Task: estimate the HSE06 hybrid DFT result for wurtzite AlSb (space group P63mc).
Answer: calculated band gap 1.58 eV
In experiments on AlSb (phase not stated), the band gap is 1.6 eV (indirect, conduction minimum at X).

Q: What does DFT-LDA give for LiAuGa2 (space group #225)?
A: The calculated band gap is 0.00 eV.

Task: estimate the HSE06@PBE result for ordered SnS1.25Se0.75 (space group #8) (+1.6% uniaxial strain along [100], other dimensions held).
Answer: calculated band gap 1.23 eV
When unstrained SnS1.25Se0.75 (alloy, P-3m1) is measured, the optical gap is 1.71 eV (300 K, piezoreflectance).

Task: estimate the optB88-vdW result for ZrSnS2Se2 (space group #5) (+1.5% uniaxial strain along [010]).
Answer: calculated band gap 0.92 eV

Q: What does DFT (PBE) give for potassium hexafluorostannate(IV) (K2SnF6) (space group #147)?
A: The calculated band gap is 5.42 eV.

Q: What does HSE06 hybrid DFT give for a sheet of ordered W0.5Mo0.5S2 (+0.75% biaxial strain in its plane)?
A: The calculated band gap is 2.31 eV.

Q: What does optB86b-vdW give for bismuth(III) telluride (Bi2Te3) (space group #166) (-1.5% biaxial strain in the (0001) plane)?
A: The calculated band gap is 0.30 eV.
Measurements on unstrained Bi2Te3 (tellurobismuthite, R-3m) find a band gap of 0.15 eV.

Q: What does PBE+D3 give for CuSbF2I2 (space group #99)?
A: The calculated band gap is 0.00 eV.

Q: What does DFT (PBE) give for Ge2In2O5 (space group #164) (on the lattice of Ge2Ga2O5)?
A: The calculated band gap is 0.71 eV.

Q: What does HSE06@PBE give for Cs2MgH2F2 (space group #139)?
A: The calculated band gap is 4.95 eV.

Task: estimate the DFT (PBE) result for ordered Zr0.4Ti0.6N (space group #12) (-2.4% uniaxial strain along [001]).
Answer: calculated band gap 0.00 eV

Q: What does r2SCAN meta-GGA give for ordered BiAsSe1.5Te1.5 (space group #8) (on the lattice of Bi2Sb2Se3Te3)?
A: The calculated band gap is 0.00 eV.

Task: estimate the DFT (PBE) result for GaI3O9 (space group #173) (+3.6% biaxial strain in the (0001) plane, other dimensions held).
Answer: calculated band gap 3.48 eV
Experimentally, unstrained GaI3O9 (P63) has a band gap of 3.94 eV (powder, optical measurement).

Task: estimate the HSE06 hybrid DFT result for a sheet of SbAlSeTe2.
Answer: calculated band gap 0.94 eV

Task: estimate the GLLB-SC result for ordered In0.5Al0.5N (space group #156) (+4.5% biaxial strain in the (0001) plane, other dimensions held).
Answer: calculated band gap 1.54 eV
Experiment gives In0.5Al0.5N (alloy, wurtzite, P63mc) an optical gap of 2.56 eV (film, sputtered on sapphire, degenerate n-type 10^20-10^21 cm-3, Burstein-Moss shifted).

Task: estimate the r2SCAN meta-GGA result for Y3AlO6 (space group Cm) (+2.4% biaxial strain in the (001) plane).
Answer: calculated band gap 4.31 eV

Task: estimate the HSE06@PBE result for YGaAlN3 (space group #4).
Answer: calculated band gap 3.78 eV

Task: estimate the DFT (PBE) result for a sheet of vanadia (V2O5) (+3% uniaxial strain along a shortest lattice vector).
Answer: calculated band gap 1.98 eV

Task: estimate the LAK result for ordered In0.375Al0.625 (space group #10).
Answer: calculated band gap 0.00 eV

Q: What does DFT-LDA give for ordered Ge0.75Sn0.25S0.5Te0.5 (space group #123) (at 1.5 GPa)?
A: The calculated band gap is 0.00 eV.

Q: What does r2SCAN meta-GGA give for SnGeSi2O8 (space group Pm) (-1.5% biaxial strain in the (100) plane)?
A: The calculated band gap is 3.37 eV.

Task: estimate the revPBE result for ZnAl2O4 spinel (space group Fd-3m).
Answer: calculated band gap 4.15 eV

Q: What does HSE06@PBE give for Hf5S2Se8 (space group P-3m1) (+3% biaxial strain in the (0001) plane)?
A: The calculated band gap is 1.26 eV.
Experiment gives unstrained HfS0.4Se1.6 (alloy, CdI2-type layered hexagonal, P-3m1) a band gap of 1.35 eV (300 K, optical absorption).

Task: estimate the r2SCAN meta-GGA result for CaCl2-type platinum(IV) oxide (+1.2% biaxial strain in the (001) plane).
Answer: calculated band gap 0.79 eV
As measured, PtO2 (P-3m1) has a band gap of 1.8 eV (nanostructure, quoted from Jin et al.).